Formula; Symmetry; System; Method; Remark; Result; experiment
rhombohedral Ga1 In3 Mg2 O8; R-3m, #166; -3.6% equibiaxial strain in (11-20); TASK; -; computed band gap 4.02 eV; -
Zr2InN; R-3m; -; LDA; -; "density of states within about 0.2 eV of the Fermi level 0.432 states/eV per atom; mean Fermi velocity 3.685 10⁵ m/s"; -
cubic Hf1 N4 Zr3; Pm-3m, #221; -; r²SCAN; -; computed band gap 0.00 eV; -
r-boron nitride; R3m, #160; -; rev-vdW-DF2; without LO-TO splitting; highest zone-center phonon frequency 1341 cm-1; highest zone-centre phonon = 1366 cm⁻¹ (rhombohedral, ABC stacking, powder, Raman spectroscopy)
monoclinic Hf1 Mg1 O5 Si1; Cc, #9; -; DSH; -; computed band gap 8.03 eV; -
cubic C1 Fe3 Pd1; Pm-3m, #221; -; HISS; without LO-TO splitting; highest zone-center phonon frequency 740 cm-1; -
monoclinic Ba1 O8 P2 Si1; C2/m, #12; 6 GPa; HSE; -; computed band gap 7.72 eV; -
tetragonal Cd1 P1 Rb1; P4/nmm, #129; lattice fixed to that of RbZnP; LDA; -; computed band gap 0.61 eV; -